Calculated properties

Q: What does GGA-PBEsol give for Ni2Co3Si10 (I4/mmm)?
A: The cell volume per atom is 12.6 Å³ per atom.

Task: estimate the Stillinger-Weber (force field) result for ordered CdS0.75Se0.25 (Cm).
Answer: cell volume per atom 25.5 Å³ per atom

Q: What does optB88-vdW give for TaWSe2Te2 (P-6m2) (-3% uniaxial strain along [1-100])?
A: The cell volume per atom is 24.5 Å³ per atom.

Task: estimate the MACE-MPA-0 (machine-learned potential) result for In4YAs3N8 (P3m1).
Answer: cell volume per atom 16.2 Å³ per atom

Q: What does LDA give for vacancy-ordered double perovskite TiK2Cl6?
A: The cell volume per atom is 23.1 Å³ per atom.
Experiment gives TiK2Cl6 (Fm-3m) a volume of 26.08 Å³/atom (diffraction).

Task: estimate the GGA-PBE result for Al6CoIr5 (Cmmm) (uniaxial strain ε = +2% along [100]).
Answer: cell volume per atom 13.6 Å³ per atom

Q: What does GGA-PBEsol give for Ta2O5 (Pmm2) (+1% (001) biaxial strain)?
A: The cell volume per atom is 12.6 Å³ per atom.
Measurements on unstrained Ta2O5 (Pmmm) find a volume of 12.73 Å³/atom (diffraction).

Task: estimate the SevenNet-0+D3(BJ) (machine-learned potential) result for TiZr2Pb3O9 (Pm) (+1% (001) biaxial strain).
Answer: cell volume per atom 14.5 Å³ per atom

Task: estimate the r²SCAN result for ordered Ga0.6Al0.4Sb (C2).
Answer: cell volume per atom 29.2 Å³ per atom

Task: estimate the GGA-PBEsol result for WTa4N5 (P-6m2).
Answer: cell volume per atom 10.5 Å³ per atom

Q: What does PBE+D3 give for beta-quartz SiO2?
A: The cell volume per atom is 13.9 Å³ per atom.
Measurements on it find a volume of 13.23 Å³/atom (diffraction).

Q: What does MACE-MPA-0 (machine-learned potential) give for Al7Rh (Pmmm)?
A: The cell volume per atom is 15.5 Å³ per atom.

Task: estimate the SevenNet-l3i5 (machine-learned potential) result for Heusler Pd2LiGe (Fm-3m).
Answer: cell volume per atom 14.1 Å³ per atom

Q: What does GGA-PBE give for Nb5N6 (P63/mcm)?
A: The cell volume per atom is 11.2 Å³ per atom.
Measurements on it find a volume of 11.02 Å³/atom (diffraction).

Q: What does Stillinger-Weber (force field) give for wurtzite ZnSe (P63mc) (-2% (0001) biaxial strain)?
A: The cell volume per atom is 22.2 Å³ per atom.
Experimentally, unstrained ZnSe (P63mc) has a volume of 22.39 Å³/atom (diffraction).

Task: estimate the GFN1-xTB (tight binding) result for B6N5P (P-62m).
Answer: cell volume per atom 9.9 Å³ per atom

Task: estimate the r²SCAN result for Pt2Pd3RuSi3 (Pm).
Answer: cell volume per atom 14.5 Å³ per atom

Task: estimate the MACE-MPA-0 (machine-learned potential) result for Ba3SrTe4 (Pm-3m) (-1% uniaxial strain along [110]).
Answer: cell volume per atom 42.8 Å³ per atom

Q: What does MACE-MPA-0+D3(BJ) (machine-learned potential) give for PbHgSeTe (R3m)?
A: The cell volume per atom is 34.9 Å³ per atom.

Q: What does PET-OMAD-S (machine-learned potential) give for ordered Hg0.5Zn0.5S (P3m1)?
A: The cell volume per atom is 22.1 Å³ per atom.

Q: What does SevenNet-0 (machine-learned potential) give for ordered PtSb0.5As0.5 (P-6m2) (-1% (0001) biaxial strain)?
A: The cell volume per atom is 19.7 Å³ per atom.

Q: What does GFN1-xTB (tight binding) give for Co3NiSi8 (Cmmm) (+0.8% biaxial strain in the (001) plane)?
A: The cell volume per atom is 14.0 Å³ per atom.

Task: estimate the PET-OMAD-S (machine-learned potential) result for Si5Ge7 (Cm).
Answer: cell volume per atom 21.5 Å³ per atom

Task: estimate the MEAM (force field) result for Fe4Mn (I4/mmm) (-1% (001) biaxial strain) (remark: doubtful: it relaxed to a cell whose proportions differ from the given one's by over 8%).
Answer: cell volume per atom 11.8 Å³ per atom